Simulation summary

Formula, Symmetry, Case, observed, Functional, Remark, Result
Zr2CoSi2, "C2/m, monoclinic", -2% [100] uniaxial strain, -, DFT-r2SCAN, -, lattice constant a 9.720 Å; lattice constant b 3.905 Å; lattice constant c 9.420 Å; density 6.274 g/cm³; mean distance to the nearest neighbour 2.464 Å; shortest distance from Si to its first shell of neighbours 2.255 Å
BaNi2Pb2O7, I4/mmm, on the lattice of BaNi2Sn2O7, -, AM05, -, density of states within about 0.4 eV of the Fermi level 0.377 states/eV per atom; spin polarisation near the Fermi level -0.75 %; largest spin moment on one atom 1.072 μB
ordered Sn0.5Ge0.5, "P-6m2, hexagonal", +1.5% [0001] uniaxial strain, -, PET-OMat-S (machine-learned potential), -, "energy relative to the unstrained cell 2.058 meV/atom; uniaxial stress, positive in tension 1.419 GPa"
Ba3Ti2O7, "Fmm2, orthorhombic", at p = 5 GPa, -, MACE-MPA-0 (machine-learned potential), -, volume 14.2 Å³/atom
wurtzite AlAs, -, -, "AlAs (zinc blende, F-43m): highest zone-centre phonon 363 cm⁻¹ (Raman)", PET-OMAD-S (machine-learned potential), without LO-TO splitting, highest zone-center phonon 355 cm-1
Y2NiCuC, P4/mmm, -, -, MACE-MPA-0 (machine-learned potential), without LO-TO splitting, highest zone-center phonon 802 cm-1
8H-SiC, "P63mc, hexagonal", -, "SiC (3C, F-43m): smallest direct gap 6.0 eV (298 K)", DD-RSH-CAM, -, calculated smallest direct gap 4.112 eV
Cu2ZnGeSeS2Te, "Cm, monoclinic", -, -, GAM, -, energy of mixing from Cu2ZnGeS3Te and Cu2ZnGeSe3Te in the Cm structure 10.05 meV/atom
In3GaAsSb3, "Pm, monoclinic", -, -, DFT-r2SCAN, -, density 5.555 g/cm³; mean distance to the nearest neighbour 2.675 Å; lattice constant a 7.763 Å; lattice constant b 4.485 Å; lattice constant c 7.786 Å; β of the conventional cell 109.6 °
Ra2YMoO6, "Fm-3m, cubic", +1.5% equibiaxial strain in (001), -, r²SCAN+rVV10, -, "density of states within about 0.2 eV of the Fermi level 0.398 states/eV per atom; energy relative to the unstrained cell 6.601 meV/atom; mean in-plane stress, positive in tension 4.482 GPa"
K2Tl3InCl6, "C2, monoclinic", -, -, DFT-HSE06, without LO-TO splitting, highest zone-center phonon 145 cm-1
AuAgSn4, "P4/mmm, tetragonal", -, -, HISS, -, calculated band gap 0.00 eV
CrMoRu, "Imma, orthorhombic", -, -, DFT-PBEsol, -, density of states within about 0.4 eV of the Fermi level 0.787 states/eV per atom; shear modulus (Hill average) 118.1 GPa; Young's modulus (Hill average) 309.9 GPa; highest zone-centre vibration of the computed cell 414.4 cm⁻¹; energy of mixing from Cr2Ru and Mo2Ru in the Fd-3m structure 28.57 meV/atom; Poisson's ratio (Hill average) 0.312
BSe, R-3m, -, -, DD-r²SCANH, -, calculated smallest direct gap 4.114 eV
MgZnSn2P3Sb, P1, -, -, r²SCAN+SOC, -, volume 25.8 Å³/atom
TaNb5In2, I4/mmm, -, -, mBEEF, -, density of states within about 0.2 eV of the Fermi level 0.573 states/eV per atom
K3AgTe, "P63/m, hexagonal", -, -, SOGGA, doubtful, density of states within about 0.2 eV of the Fermi level 0.380 states/eV per atom
Ge2Si, P-3m1, -1.5% biaxial strain in the (0001) plane, -, GFN1-xTB (tight binding), -, volume 23.0 Å³/atom
Co2SnSi2, "P-3m1, trigonal", -, -, DFT-PBEsol, -, lowest optical phonon at the zone centre (negative if imaginary) 102.4 cm⁻¹
marcasite FeTe2, Pnnm, at 4.5 GPa, -, PET-OMAD-S (machine-learned potential), -, shear modulus (Hill average) 72.71 GPa; Young's modulus (Hill average) 182.6 GPa; Poisson's ratio (Hill average) 0.256; longitudinal speed of sound in a polycrystal 5.048 km/s; transverse speed of sound in a polycrystal 2.892 km/s; elastic Debye temperature 353.5 K
Ca2ScTaO6, P4/mmm, -, -, DFT (LDA), -, electron effective mass 0.55 m_e
ZnC4H4Se4, "C2, monoclinic", -, -, DFT-HSE06, -, calculated band gap 2.65 eV
BaPtSb2, P2/m, on the lattice of BaPtAs2, -, DFT-HSE06, -, calculated band gap 0.00 eV
CsLaTl2I6, R3, -, -, DFT-PBEsol, -, lowest optical phonon at the zone centre (negative if imaginary) 20.31 cm⁻¹; mean electronic relative permittivity 4.219; long-wavelength refractive index (mean over directions) 2.054